DFT results

Compound & Symmetry & System & observed & Theory & Energy of formation [eV/atom] \\
\hline
marcasite-type RuSb2 & Pnnm & - & formation enthalpy = -50.4 kJ/mol (give or take 0.016, by direct synthesis calorimetry) & r2SCAN meta-GGA & -0.3 \\
orthorhombic SmMnSi$_{2}$ & #63 & - & - & r2SCAN meta-GGA & -0.7 \\
Sc2InSe & P63/mmc & - & - & r2SCAN meta-GGA & -1.1 \\
hexagonal CeIr$_{3}$B$_{2}$ & #191 & - & - & r2SCAN meta-GGA & -0.8 \\
InSb3Te6 & R3m & - & - & r2SCAN+rVV10 & -0.2 \\
monoclinic Zn$_{8}$GaO$_{5}$(BO$_{3}$)$_{2}$(OH)$_{3}$ & #5 & - & - & r2SCANh & -1.7 \\
trigonal Al$_{42}$C$_{18}$ON$_{18}$ & #157 & treated as non-magnetic & - & r2SCAN meta-GGA & -0.8 \\
monoclinic Pd$_{8}$AuBi$_{2}$ & #12 & - & - & r2SCAN+rVV10 & -0.2 \\
monoclinic Ti$_{11}$Se$_{4}$ & #12 & - & - & r2SCAN meta-GGA & -0.8 \\
cubic Y$_{12}$Ni$_{6}$Tl & #204 & - & - & r2SCAN meta-GGA & -0.3 \\
orthorhombic K$_{2}$PbIn$_{2}$O$_{6}$ & #63 & - & - & r2SCAN meta-GGA & -1.6 \\
orthorhombic Y$_{3}$ReB$_{7}$ & #63 & - & - & r2SCAN meta-GGA & -0.7 \\
orthorhombic Y$_{8}$Si$_{11}$ & #44 & - & - & r2SCAN meta-GGA & -0.8 \\
CaY4Zn5 & P4/mmm & - & - & r2SCAN meta-GGA & -0.4 \\
1:2 ordered perovskite barium magnesium tantalate & - & - & - & r2SCAN+rVV10 & -3.4 \\
monoclinic HoICl$_{2}$ & #12 & - & - & r2SCAN+D4 & -2.3 \\